Calculated properties

Task: estimate the PBEsol result for Mg2HgO3 in P-3m1.
Answer: volume 10.9 Å³ per atom

Task: estimate the GFN1-xTB (tight binding) result for SnGe4 in R3m (-1.2% biaxial strain in the (010) plane).
Answer: volume 25.5 Å³ per atom

Task: estimate the PET-MAD-S 1.6 (machine-learned potential) result for ordered In0.5Ga0.5As0.5Sb0.5 in Pmm2.
Answer: volume 28.6 Å³ per atom

Task: estimate the PBEsol result for Ruddlesden-Popper Sr2SnO4 in I4/mmm (-2% biaxial strain in the (100) plane).
Answer: volume 14.3 Å³ per atom

Task: estimate the LDA result for galena (PbS) in Fm-3m.
Answer: volume 24.5 Å³ per atom
Measurements on it find a volume of 26.15 Å³/atom (diffraction).

Task: estimate the PBE+D3(BJ) result for TeSe in P3221.
Answer: volume 27.9 Å³ per atom

Q: What does PBEsol give for CaPbSn2O6 in P4/mmm?
A: The volume is 13.3 Å³ per atom.

Task: estimate the PBE+D3(BJ) result for ordered Zr0.5Ti0.5SnS4 in P2/m (biaxially strained by +1.6% in the (001) plane).
Answer: volume 21.8 Å³ per atom